Calculated properties

At the PBEsol level, CTaZr [C2/m] (remark: without LO-TO splitting) shows a highest Γ-point phonon frequency of 652 cm^-1. At the MACE-MPA-0 (machine-learned potential) level, N4Ti4Zr [I4/m] (-4.5% biaxial strain in the (001) plane) (remark: without LO-TO splitting) shows a highest Γ-point phonon frequency of 686 cm^-1. According to PBEsol, ordered MnIn0.5Ga0.5 [P4/mmm] (on the lattice of Ti2InGa) (remark: without LO-TO splitting) has a highest Γ-point phonon frequency of 185 cm^-1. According to r2SCAN, CrNi5 [P4/mmm] (remark: without LO-TO splitting) has a highest Γ-point phonon frequency of 296 cm^-1. At the MACE-MPA-0 (machine-learned potential) level, IrMnSnTi [F-43m] (remark: without LO-TO splitting) shows a highest Γ-point phonon frequency of 213 cm^-1. At the r2SCAN+D3(BJ) level, 1T-niobium ditelluride (at 1 GPa) (remark: without LO-TO splitting) shows a highest Γ-point phonon frequency of 267 cm^-1. In the lab, NbTe2 (monoclinic distorted 1T, C2/m) at ambient pressure shows a highest zone-centre phonon of 254.1 cm⁻¹ (Raman spectroscopy). At the HISS level, cadmium gallium selenide (CdGa2Se4) [P-42m] (on the lattice of ZnGa2Se4) (remark: without LO-TO splitting) shows a highest Γ-point phonon frequency of 288 cm^-1. Experimentally, unstrained CdGa2Se4 (I-4) has a highest zone-centre phonon of 257 cm⁻¹ (single crystal, room-temperature Raman). At the PET-MAD-S 1.6 (machine-learned potential) level, AgAu2Mg2ZnZr2 [P-4m2] (remark: without LO-TO splitting) shows a highest Γ-point phonon frequency of 251 cm^-1. At the HSE06 level, LiNbO2 [P63/mmc] (+1% biaxial strain in the (10-10) plane) (remark: without LO-TO splitting) shows a highest Γ-point phonon frequency of 725 cm^-1. At the r2SCAN level, MoSi2-type PdTi2 [I4/mmm] (+1.5% biaxial strain in the (110) plane) (remark: without LO-TO splitting) shows a highest Γ-point phonon frequency of 311 cm^-1. According to r2SCAN, Mg2LuAs2 [P-3m1] (remark: without LO-TO splitting) has a highest Γ-point phonon frequency of 289 cm^-1. According to vdW-DF3-opt1, rutile lead dioxide (-1.2% biaxial strain in the (100) plane) (remark: without LO-TO splitting) has a highest Γ-point phonon frequency of 604 cm^-1. Experiment gives unstrained PbO2 (P42/mnm) a highest zone-centre phonon of 653 cm⁻¹ (Raman).